EAM (force field) predicts that L12 TiAl3 (biaxially strained by +1% in the (001) plane, cell otherwise fixed) has a lowest optical phonon at the zone centre (negative if imaginary) of 216.3 cm⁻¹.

HSE06 gives AgIn (P4/nmm) a density of states within about 0.2 eV of the Fermi level of 0.359 states/eV per atom.

r2SCAN gives Rh3Zn2Sb (P-3m1) (+3% uniaxial strain along [11-20]) a calculated band gap of 0.00 eV.

LDA predicts that B2 PdAl (No. 221) ((001) plane strained biaxially by +1.2%) (remark: doubtful: the k-mesh, or the interpolation on it, may be too coarse; without LO-TO splitting) has a top optical phonon of 241 cm-1.

r2SCAN+rVV10 gives CdYAl4 (No. 71) a density of states within about 0.2 eV of the Fermi level of 0.302 states/eV per atom.

PBEsol predicts that LuAlO3 (No. 26) has a lowest optical phonon at the zone centre (negative if imaginary) of 82.34 cm⁻¹, a mean lattice thermal conductivity at 300 K of 7.960 W/(m K) and a mean lattice thermal conductivity at 300 K with a single isotope of each element of 7.963 W/(m K). In experiments on LuAlO3 (perovskite, Pnma), the thermal conductivity is 11 W/(m K) (single crystal, 298 K, undoped, approximate average of literature data).

r2SCAN gives Ta5Zn (No. 189) a lowest optical phonon at the zone centre (negative if imaginary) of -65.58 cm⁻¹.

HSEsol gives InGa3Al3Sb7 (R3m) a calculated smallest direct gap of 0.574 eV.

r2SCAN predicts that LiAgSe (F-43m) (on the lattice of LiAgTe) has a lowest optical phonon at the zone centre (negative if imaginary) of 42.04 cm⁻¹.

r2SCAN gives Ga4AlAsSb4 (No. 160) a density of states within about 0.2 eV of the Fermi level of 0.027 states/eV per atom.

rMS-RPBEl gives BaMoBiO6 (No. 149) (in the BaMoSbO6 lattice) a density of states within about 0.2 eV of the Fermi level of 0.332 states/eV per atom.

HSE06 predicts that Sc3Cu2Zn (No. 123) (+1% uniaxial strain parallel to [110]) has a volume of 18.0 Å³/atom.

PBEsol+DMFT predicts that GeTiO4 (No. 9) ((100) plane strained biaxially by -2%) has a largest lasting moment of a d shell in the paramagnet of 0.000 μB and a largest instantaneous moment of a d shell of 1.202 μB.

HSE06 gives CuAl7 (P4/mmm) a calculated band gap of 0.00 eV.

WC gives Ti3NiCu8 (No. 164) a density of states within about 0.4 eV of the Fermi level of 0.717 states/eV per atom.

optB88-vdW gives HfTaPdSi2 (No. 8) a density of states within about 0.4 eV of the Fermi level of 0.347 states/eV per atom.

vdW-DF-C09 gives CoC2N2S2 (P-1) (remark: doubtful: the gap is so narrow that the bands may be inverted) a mean electron mass of 1.80 m_e.

PBEsol gives InAl5As3P3 (No. 156) ((0001) plane strained biaxially by -3%) (remark: doubtful: the gap is so narrow that the bands may be crossed or inverted) a calculated band gap of 0.13 eV.

SCAN predicts that IrAl3 (No. 223) has a density of states within about 0.2 eV of the Fermi level of 0.175 states/eV per atom.

AM05 gives MgZn2Se3 (No. 157) a hole mass (harmonic mean over directions) of 0.356 m_e.

r2SCAN gives Ru2Rh3Al5 (No. 123) a resistivity from phonons at 300 K (in the basal plane) of 5.442 μΩ cm, a resistivity from phonons at 300 K (along c) of 5.675 μΩ cm, an electron-phonon coupling constant λ of 0.172 and an electrons' mean free path at 300 K of 30.92 nm.

LDA gives HfNb2N (No. 129) (remark: doubtful: it includes the strain energy of another functional's geometry) an energy of formation of -1.02 eV/atom.

HSE06 gives delta′-Ti2N ((100) plane strained biaxially by -3%) a lowest optical phonon at the zone centre (negative if imaginary) of 232.8 cm⁻¹.

MACE-MPA-0 (machine-learned potential) predicts that Ba2As (No. 139) ((100) plane strained biaxially by +1.5%) has an energy relative to the unstrained cell of 3.198 meV/atom and a mean in-plane stress, positive in tension of 0.862 GPa.

vdW-DF2 predicts that ordered Si0.5Sn0.5 (No. 51) (at a pressure of 4 GPa) has a volume of 27.6 Å³/atom.

DD-RSH-CAM gives YTeBr (No. 59) (biaxially strained by +2% in the (001) plane, cell otherwise fixed) a calculated smallest direct gap of 2.931 eV.

r2SCAN gives LaCu3Al2 (No. 191) (remark: doubtful) a density of states within about 0.2 eV of the Fermi level of 0.421 states/eV per atom.

r2SCAN+rVV10 predicts that 2H-MoTe2 (No. 194) (-1% uniaxial strain parallel to [1-100]) has a lattice constant a of 3.518 Å, a lattice constant c of 14.21 Å, a density of 7.611 g/cm³, a mean distance to the nearest neighbour of 2.713 Å, a shortest distance from Te to its first shell of neighbours of 2.713 Å and a longest distance from Te to its first shell of neighbours of 2.721 Å. In the lab, unstrained MoTe2 (hexagonal, P63/mmc) shows a density of 7.78 g/cm³ (powder, theoretical density from lattice constants). In the lab, unstrained MoTe2 (P63/mmc) shows a = 3.52, c = 13.91 Å (single crystal, 100 K, single-crystal X-ray diffraction).

HSE12 gives LaPtAl4Ge2 (No. 166) a volume of 20.4 Å³/atom.

PBEsol gives MgHfF6 (No. 12) a mean electron mass of 0.61 m_e.

WC predicts that TaMn4Os (No. 216) has an energy of formation of -0.18 eV/atom.

optB88-vdW predicts that ZrTi2Mo (P4/mmm) has a density of states within about 0.2 eV of the Fermi level of 1.611 states/eV per atom and a mean Fermi velocity of 2.858 10⁵ m/s.